Computed values

Formula & Space group & Case & observed & Functional & Remark & V/N [Å^3/atom] \\
\hline
Pb$_{2}$SnS$_{3}$ & Immm, no. 71 & - & - & r2SCAN & - & 26.0 \\
BiRuO$_{3}$ & R3c, no. 161 & ε$_{biax}$ = -1.2% in the (0001) plane & - & PET-OMAD-S (machine-learned potential) & - & 11.7 \\
YP (yttrium monophosphide) & Fm$\bar{3}$m, no. 225 & - & volume = 22.57 Å³/atom (diffraction) & PW91 & - & 22.8 \\
Co4GeSi3 & R3 & +1% biaxial strain in the (0001) plane & - & GFN1-xTB (tight binding) & - & 11.7 \\
Sc$_{2}$O$_{3}$ (scandia) & R$\bar{3}$c, no. 167 & - & Sc2O3 (Ia-3): volume = 11.80 Å³/atom (diffraction) & MACE-MPA-0 (machine-learned potential) & - & 12.0 \\
TlInAs$_{2}$ & P4/mmm, no. 123 & - & - & MACE-MPA-0 (machine-learned potential) & - & 26.3 \\
Hg$_{2}$Zn$_{3}$SeTe$_{4}$ & Imm2, no. 44 & ε$_{biax}$ = +1.5% in the (001) plane & - & LDA & - & 28.7 \\
Na2Au2PbGe & Cm & +1.5% biaxial strain in the (001) plane & - & PBE & - & 24.0 \\
SnGe$_{5}$Si$_{2}$ & P3m1, no. 156 & - & - & PBE & - & 24.3 \\
Mg$_{2}$Zn$_{2}$SeTe$_{3}$ & Fmm2, no. 42 & uniaxially strained by -1% along [100] & - & LDA & - & 28.3 \\
Cr$_{4}$MoCAs$_{4}$ & P3m1, no. 156 & - & - & SCAN & - & 12.8 \\
Pt$_{2}$SSe$_{3}$ & P2$_{1}$/m, no. 11 & uniaxially strained by -1.5% along [001] & - & GFN1-xTB (tight binding) & doubtful: it relaxed to a cell whose proportions differ from the given one's by over 8% & 19.0 \\
CuPt-ordered In$_{2}$PAs & - & ε$_{biax}$ = -2% in the (0001) plane & - & GFN1-xTB (tight binding) & - & 26.6 \\
Ta$_{4}$WC$_{5}$ & R$\bar{3}$m, no. 166 & - & - & PET-MAD-S 1.6 (machine-learned potential) & - & 10.9 \\
WTiO$_{4}$ & Cmmm, no. 65 & ε$_{biax}$ = -1% in the (100) plane & - & PET-OMAD-S (machine-learned potential) & - & 10.6 \\
SrTiNi2Bi2 & R3m & - & - & PBEsol & - & 22.0 \\
HfNiSi & F$\bar{4}$3m, no. 216 & uniaxially strained by +1.5% along [001] & - & PET-OMat-S (machine-learned potential) & - & 16.1 \\
Sr$_{2}$PdAu$_{3}$Ge$_{4}$ & C222, no. 21 & - & - & r2SCAN & - & 21.0 \\
TiNbMoSi6 & P2 & +0.75% biaxial strain in the (001) plane & - & PBEsol & - & 14.0 \\
MoVSe$_{4}$ & P$\bar{6}$m2, no. 187 & - & - & rev-vdW-DF2 & - & 20.3 \\
SnGeBi2Te5 & R3m & - & - & optB88-vdW & - & 35.4 \\
TiAu2 & I4/mmm & +0.8% biaxial strain in the (001) plane & unstrained TiAu2 (I4/mmm): volume = 16.74 Å³/atom (diffraction) & PBEsol & - & 16.6 \\
Co$_{4}$Ni$_{3}$Cu & Pmmm, no. 47 & uniaxially strained by -1.5% along [010] & - & PET-OMat-S (machine-learned potential) & - & 10.9 \\
2H-aluminum nitride & - & uniaxially strained by +1.6% along [0001] & unstrained AlN (P63mc): volume = 10.43 Å³/atom (diffraction) & PBEsol+D3 & - & 10.5 \\
NaBiZr$_{2}$O$_{6}$ & Amm2, no. 38 & - & - & PBE & - & 14.7 \\
Zr$_{4}$VCr$_{2}$N$_{7}$ & C2/m, no. 12 & - & - & PBEsol & - & 10.6 \\
MnSnSe$_{3}$ & R3, no. 146 & spin-polarized, FM & - & PBE & - & 24.8 \\
ScGaN$_{2}$ & P4/mmm, no. 123 & - & - & PBEsol & - & 10.4 \\
ZnS (zinc sulphide) & P6$_{3}$mc, no. 186 & relaxed from P63mc polymorph 1 & ZnS (4-layer polytype, P63mc): volume = 19.81 Å³/atom (diffraction) & PBEsol & - & 19.2 \\
wurtzite SiGe & P63mc & - & - & SevenNet-l3i5 (machine-learned potential) & - & 21.9 \\
TlTi$_{5}$Se$_{8}$ & C2/m, no. 12 & - & volume = 21.22 Å³/atom (diffraction) & GFN1-xTB (tight binding) & doubtful: it relaxed to a cell whose proportions differ from the given one's by over 8% & 20.2 \\
CeRuPO & P4/nmm & - & - & MACE-MPA-0 (machine-learned potential) & - & 16.1 \\